Q: What does PBEsol give for a neutral vacancy on the Ta sublattice (V_Ta) in tantalum niobium nitride (TaNbN2) (space group P-6m2) (36-atom cell)?
A: The density of states within about 0.4 eV of the Fermi level is 0.192 states/eV per atom.

Q: What does PBEsol give for CsCNO (space group Pnma)?
A: The energy of formation is -1.0 eV per atom.

Q: What does PBEsol give for the (100) face of orthorhombic ZnSiN2 (space group Pna21) (7.9 Å film)?
A: The electron affinity is 3.6 eV.

Task: estimate the rev-vdW-DF2 result for the (10-10) face of zirconium titanium nitride (ZrTi2N3) (space group P-3m1) (8.0 Å film).
Answer: theoretical band gap 0.0 eV

Q: What does PBE give for zirconium titanium silicide (ZrTiSi2) (space group Pmc21)?
A: The density of states within about 0.4 eV of the Fermi level is 0.367 states/eV per atom.

Q: What does B3LYP give for a neutral F interstitial in rutile TiO2 (space group P42/mnm) (24-atom cell) (remark: doubtful: a missing or small moment may come from starting with too little spin, or none)?
A: The theoretical widest gap near the Fermi level is 1.675 eV, the theoretical gap between filled and empty levels is 0.000 eV, the net spin moment of the cell is 0.000 μB and the largest spin moment on one atom is 0.000 μB.
Experimentally, undoped TiO2 (rutile, P42/mnm) has a band gap of 3.0 eV.

Q: What does BLYP give for the (11-20) face of B4N2AsP (space group R3m) (4.5 Å film)?
A: The theoretical band gap is 0.0 eV.

Q: What does r²SCAN give for neutral interstitial Li (Li_i) in SiO2 (space group P6322) (36-atom cell, O-rich) (remark: doubtful: it includes the strain energy of another functional's geometry)?
A: The defect formation energy is 2.1 eV.

Q: What does PBE give for the (100) face of SbVTe4 (space group Pmn21) (3.6 Å film) (remark: doubtful: it includes the strain energy of another functional's geometry)?
A: The surface energy is 0.1 J/m².

Q: What does HSE06@PBE give for the (11-20) face of gallium aluminum nitride (GaAlN2) (space group P3m1) (9.4 Å film)?
A: The theoretical smallest direct gap is 3.621 eV.

Q: What does PBE give for a neutral In-on-Ti antisite defect (In_Ti) in zirconium titanium indium nitride (ZrTiInN) (space group P-6m2) (32-atom cell)?
A: The mean outward shift of the defect site's first shell of neighbours is 0.106 Å and the largest shift of a host atom is 0.138 Å.

Task: estimate the HSE06@PBE result for GaAl2PAs2 (space group Imm2).
Answer: theoretical smallest direct gap 2.282 eV

Q: What does HSE06@PBE give for the (11-20) face of indium gallium aluminum phosphide (InGaAlP3) (space group P3m1) (4.0 Å film)?
A: The electron affinity is 3.4 eV.

Task: estimate the PBE result for I substituting for Se (site 3 of 3) in a sheet of W2MoS3Se3 (11.1% I).
Answer: height between the outermost atoms 3.891 Å, mean distance from the doped site to its 3 nearest neighbours 2.887 Å and change in area per atom 0.753 %

Q: What does HSEsol give for a neutral Al vacancy in InGa2AlO6 (space group R3) (40-atom cell)?
A: The theoretical widest gap near the Fermi level is 3.073 eV, the theoretical gap between filled and empty levels is 0.480 eV, the net spin moment of the cell is 3 μB and the largest spin moment on one atom is 0.515 μB.

Task: estimate the PBEsol+D3(BJ) result for Mg6SeTe5 (space group Cm) (remark: doubtful: it includes the strain energy of another functional's geometry).
Answer: energy of formation -0.8 eV per atom

Task: estimate the PET-OMAD-S (machine-learned potential) result for intermetallic AgAu2 (space group Immm).
Answer: energy of formation 0.0 eV per atom

Task: estimate the r²SCAN result for Ni substituting for Ru (Ni_Ru) (next to 1 Pt and 11 Ru) in intermetallic Ru5Pt (space group Pmmn) (10% Ni).
Answer: lattice constant a 2.719 Å, lattice constant b 12.85 Å, lattice constant c 4.683 Å, mean distance from the doped site to its 12 nearest neighbours 2.663 Å and change in volume per atom -1.393 %

Task: estimate the LDA (VWN) result for zinc-blende CdS.
Answer: theoretical band gap 0.9 eV
Experiment gives it a band gap of 2.42 eV (sphalerite, 298 K).

Q: What does PBEsol give for an ultrathin sheet of FeAlP2S6?
A: The mean distance to the nearest neighbour is 2.143 Å, the height between the outermost atoms is 3.015 Å, the lattice constant a is 5.860 Å, the mean distance from Fe to its 6 nearest neighbours is 2.455 Å and the mean distance from Al to its 6 nearest neighbours is 2.424 Å.

Q: What does PBE+D3(BJ) give for Sb substituting for Te (Sb_Te) (site 1 of 2) in Mo2SSeTe2 (space group P3m1) (1 in 8)?
A: The substitution energy is 0.8 eV.

Q: What does PBE+D3 give for Ga3In3AsSb5 (space group Cm)?
A: The theoretical band gap is 0.0 eV.

Q: What does PBE give for a neutral Sn-on-Si antisite defect (Sn_Si) (site 3 of 4) in SnSi4C5 (space group R3m) (30-atom cell)?
A: The mean outward shift of the defect site's first shell of neighbours is 0.205 Å and the largest shift of a host atom is 0.210 Å.

Task: estimate the PBE+D4 result for an ultrathin sheet of Bi2TeSe2 (space group C2/m) (1 layer).
Answer: mean electron mass 0.11 electron masses

Task: estimate the MS2 result for the (100) surface of HfO2 (space group P42/nmc) (3.6 Å film).
Answer: theoretical smallest direct gap 4.213 eV
As measured, bulk HfO2 (phase not stated) has a smallest direct gap of 5.9 eV.

Task: estimate the vdW-DF2 result for chromium bromide (CrBr3) (space group R-3).
Answer: largest spin moment on one atom 3.168 μB
Experimentally, it has an ordered moment of 2.74 μB (for Cr, extrapolated to 0 K, by neutron diffraction, on a powder).

Q: What does PBE+D3(BJ) give for a neutral Te-on-Se antisite defect (Te_Se) (3-fold site) in InSbSeTe2 (space group Cm) (30-atom cell, from the pure elements)?
A: The defect formation energy is 0.2 eV.

Task: estimate the LDA result for a (11-20)-oriented slab of intermetallic HfZr (about 8 Å thick, with Ga for the outermost Hf).
Answer: work function 3.8 eV

Q: What does PBE give for the (11-20) face of rhombohedral Bi (6.9 Å film)?
A: The electron affinity is 4.3 eV.

Q: What does PBE give for Ge2ScBiSeTe4 (space group Cm) (remark: doubtful)?
A: The mean electron mass is 0.25 electron masses.

Q: What does PBEsol0 give for Al4SbAs3 (space group P-43m)?
A: The theoretical widest gap near the Fermi level is 1.963 eV and the theoretical gap between filled and empty levels is 1.963 eV.

Task: estimate the LDA result for WSSe (space group Pm) (remark: doubtful: it includes the strain energy of another functional's geometry).
Answer: energy of formation -0.8 eV per atom